DFT results

Calculations on VScB4 in Immm with DFT (PBEsol) yield a V/N of 8.6 Å³ per atom. Calculations on La6N4SeS in C2/m with HSE06 hybrid DFT yield a V/N of 20.9 Å³ per atom. Calculations on ZnAgAu2 in P4/mmm with HSE06 hybrid DFT yield a bulk modulus B of 118 GPa. Calculations on Pd3SeS5 in R3 with r2SCAN+D3(BJ) yield a V/N of 17.8 Å³ per atom. Calculations on Mn2Fr2BrCl5 in Amm2 with PBEsol+SOC (remark: not the ground state) yield a net spin moment of 1.00 μB per atom. With HSE06 hybrid DFT, we obtain for Zn4MgSeS2Te2 in Cm a calculated band-gap energy of 2.20 eV. Calculations on gallium(III) nitride (-1.2% [1-100] uniaxial strain) with GFN1-xTB (tight binding) yield a V/N of 12.9 Å³ per atom. Experiment gives unstrained GaN (P63mc) a volume of 11.52 Å³/atom (diffraction). Calculations on AlAu2Ta in P63/mmc with r2SCAN+SOC yield an electronic density of states near the Fermi level (within about 0.2 eV) of 0.501 states/eV per atom.